formula  space group  measured  functional  result
Ba3InO4Cl  No. 215  -  r²SCAN  formation energy -2.41 eV/atom
KHgP  No. 187  -  HSEsol  volume 27.3 Å³/atom
ordered Cs0.5Na0.5VO3  No. 2  -  r²SCAN  bulk modulus 26 GPa
beryllium fluoride (BeF2)  No. 71  BeF2 (P6222): volume 12.43 Å³/atom (diffraction)  r²SCAN  volume 19.6 Å³/atom
lanthanum cobaltite (LaCoO3)  No. 62  LaCoO3 (rhombohedral distorted perovskite, R-3c): band gap 0.6 eV  HSE06  theoretical band gap 2.66 eV
CeAuGe  P63mc  -  r²SCAN  shear modulus 46 GPa; Young's modulus 117 GPa
KOCN  Ima2  -  DD-r²SCANH  excess of the least direct gap over the band gap by DD-r2SCANH 0.12 eV
ZrTa8Te  P4/nmm  -  GGA-PBE  density 13.89 g/cm³; cohesive energy 7.46 eV/atom; states at Fermi level 1.21 per eV per atom
K2NaTlP2  No. 72  -  r²SCAN+rVV10  net magnetic moment 0.00 μB/atom
K2PdC2  P63/mmc  -  r²SCAN  net magnetic moment 0.00 μB/atom
AuGaTe2  No. 122  -  HSE06  theoretical least direct gap 0.20 eV
LiSrLa3MnO8  No. 38  -  r²SCAN+U  theoretical least direct gap 2.44 eV